Crystal & Space group & System & Theory & V/N [Å3/atom] & expt. \\
\hline
TiXe15N16H16O48F32 & Cm & - & r2SCAN+D4 & 15 & - \\
Hg$_4$MnGa$_2$Te$_8$ & I$\bar{4}$m2, #119 & - & r2SCAN+rVV10 & 33 & - \\
La2TlN & Cmcm & - & r2SCAN meta-GGA & 25 & - \\
Sc$_4$V$_{23}$FeGe$_{24}$ & C2, #5 & - & r2SCAN meta-GGA & 15 & - \\
Ti$_8$Sn & I4/mmm, #139 & - & r2SCAN+rVV10 & 18 & - \\
ScVSi & Immm & - & r2SCAN+rVV10 & 17 & - \\
Ge2Se3 & R-3m & - & HSE06+D3 & 21 & - \\
Y$_3$Sb$_2$Te & I4/mmm, #139 & - & r2SCAN meta-GGA & 30 & - \\
Sr$_4$Ga$_3$Si & Pmm2, #25 & - & r2SCAN meta-GGA & 30 & - \\
Lu$_3$As$_2$Se & P$\bar{3}$m1, #164 & - & r2SCAN+rVV10 & 22 & - \\
In$_3$Se$_2$S$_2$ & C2/m, #12 & - & r2SCAN+rVV10 & 25 & - \\
Zr$_2$NbC$_3$ & P$\bar{3}$m1, #164 & - & r2SCAN meta-GGA & 12 & - \\
BaGe$_4$O$_9$ & C2, #5 & - & HSE06 hybrid DFT & 13 & BaGe4O9 (P3): volume 13.17 Å³/atom (diffraction) \\
Cu$_2$GaAlTe$_4$ & I$\bar{4}$, #82 & - & HSE06+D3 & 26 & - \\
cementite-type Pd$_3$Si & - & no spin & r2SCAN meta-GGA & 15 & - \\
TbCu3Te3 & Pnnm & - & r2SCAN meta-GGA & 24 & - \\
Ba7Ti6O19 & C2/m & - & r2SCAN meta-GGA & 14 & - \\
SnO & Cmce, #64 & - & HSE06+D3 & 17 & SnO (P4/nmm): volume 17.46 Å³/atom (diffraction) \\
BaSr$_4$O$_5$ & R$\bar{3}$m, #166 & - & r2SCAN+U & 18 & - \\
Rb$_2$SiS$_3$ & C2/m, #12 & - & HSE06 hybrid DFT & 31 & volume 29.48 Å³/atom (296 K, diffraction) \\
Bi$_3$TeS$_6$ & P$\bar{1}$, #2 & - & r2SCAN+rVV10 & 26 & - \\
CaLa2Se4 & I-42d & - & r2SCAN+rVV10 & 26 & - \\
SbO(PO$_4$) & C2/c, #15 & - & r2SCAN meta-GGA & 12 & volume 12.35 Å³/atom (diffraction) \\
ScIn24Al7N32 & P1 & - & r2SCANh & 14 & - \\
Eu2SiO4 & P21/c & - & r2SCAN meta-GGA & 14 & Eu2SiO4 (Pnma): volume 14.10 Å³/atom (diffraction) \\
Ba$_3$Sn$_2$ & P4/mbm, #127 & - & r2SCAN meta-GGA & 43 & - \\
AcPt3 & P63/mmc & - & r2SCAN meta-GGA & 20 & - \\
Pr2Pt6Ga & C2/m & - & r2SCAN meta-GGA & 19 & - \\
SrAlGeH & P3m1, #156 & - & r2SCAN+rVV10 & 19 & - \\
Sr$_{17}$Cu$_{18}$CdP$_{18}$ & P$\bar{3}$m1, #164 & - & HSE06 hybrid DFT & 21 & - \\
Tl$_2$Mn$_3$F$_8$ & C2/m, #12 & - & r2SCAN+U & 18 & - \\
Sr$_5$Nb$_5$O$_{17}$ & Immm, #71 & - & r2SCAN meta-GGA & 14 & Sr5Nb5O17 (Pnnm): volume 13.62 Å³/atom (295 K, diffraction) \\